When Rb4SnO4 (P-1) is calculated with DD-RSH-CAM, the computed fundamental gap at the DD-RSH-CAM level is 6.04 eV.

When MgSe (zinc blende, F-43m) is measured, the band gap is 4.05 eV (300 K). When B4 MgSe (atoms: as cut) is calculated with DD-RSH-CAM, the computed fundamental gap at the DD-RSH-CAM level is 4.75 eV.

In experiments on ZnO (P63mc), the band gap is 3.2 eV (wurtzite). When wurtzite ZnO (No. 186) is calculated with DD-RSH-CAM, the computed fundamental gap at the DD-RSH-CAM level is 3.95 eV.

When ZnGeN2 (Pna21) is measured, the band gap is 3.3 eV (orthorhombic, direct). When orthorhombic ZnGeN<sub>2</sub> (No. 33) is calculated with DD-RSH-CAM, the computed fundamental gap at the DD-RSH-CAM level is 3.71 eV.

In the lab, In0.25Ga0.75N (alloy, wurtzite, P63mc) shows a band gap of 2.71 eV (film, spectroscopic ellipsometry). We ran DD-RSH-CAM on monoclinic InGa<sub>3</sub>N<sub>4</sub> (No. 8) and found that its computed fundamental gap at the DD-RSH-CAM level is 2.44 eV.

When CaSnO3 (R-3) is measured, the band gap is 4.4 eV (powder, optical absorption). When rhombohedral CaSnO<sub>3</sub> (No. 148) is calculated with DD-RSH-CAM, the computed fundamental gap at the DD-RSH-CAM level is 6.39 eV.

Experiment gives BaS (Fm-3m) a band gap of 3.81 eV (an indirect gap, at an unstated temperature). We ran DD-RSH-CAM on rocksalt BaS and found that its computed fundamental gap at the DD-RSH-CAM level is 3.91 eV.

We ran DD-RSH-CAM on monoclinic CsHg<sub>2</sub>Br<sub>5</sub> (No. 11) and found that its computed fundamental gap at the DD-RSH-CAM level is 4.19 eV.

When tetragonal MgCdGe<sub>2</sub>P<sub>4</sub> (No. 82) is calculated with DD-RSH-CAM, the computed fundamental gap at the DD-RSH-CAM level is 2.23 eV.